We ran PET-OMat-S (machine-learned potential) on ScAlO3 [R3c] (remark: without LO-TO splitting) and found that its highest Γ-point phonon frequency is 681 cm-1. When ScP<sub>2</sub>S<sub>4</sub>I [P4/mmm] (at p = 6 GPa) is calculated with r²SCAN, the DOS within ~0.2 eV of E<sub>F</sub> is 0.234 states/eV per atom. When MgZnO2 [P3m1] is calculated with GW (G0W0 from PBE), the calculated direct gap E<sub>g</sub>,dir is 3.056 eV. In experiments on MgZnO2 (alloy, P63mc), the band gap is 4.5 eV (film). We ran MACE-MPA-0 (machine-learned potential) on CoBa<sub>2</sub>Se<sub>2</sub>O<sub>6</sub>Cl<sub>2</sub> [Pnnm] (ε_[010] = -0.5%, uniaxial) and found that its V/N is 18.7 Å^3/atom. In the lab, unstrained CoBa2Se2O6Cl2 (Pnnm) shows a volume of 17.72 Å³/atom (293 K, diffraction). When PbAu<sub>2</sub> [Fd-3m] (+3.6% equibiaxial strain in (110)) is calculated with WC, the strain-induced change in total energy is 19.88 meV atom⁻¹ and the mean in-plane stress σ<sub>∥</sub> (positive = tensile) is 3.937 GPa. When CuFeSi<sub>2</sub> [Pmn2<sub>1</sub>] (at p = 6 GPa) is calculated with GGA-PBEsol, the DOS within ~0.2 eV of E<sub>F</sub> is 0.573 states/eV per atom. We ran r²SCAN on W<sub>2</sub>Ta<sub>4</sub>HfC<sub>7</sub> [R3m] (+0.75% equibiaxial strain in (0001)) and found that its (0001) out-of-plane strain is -0.621 %. When Ti<sub>2</sub>PbSrO<sub>6</sub> [P4/mmm] (ε_[001] = -2%, uniaxial) is calculated with GGA-PBE, the mean transverse strain ε<sub>trans</sub> is 0.558 %.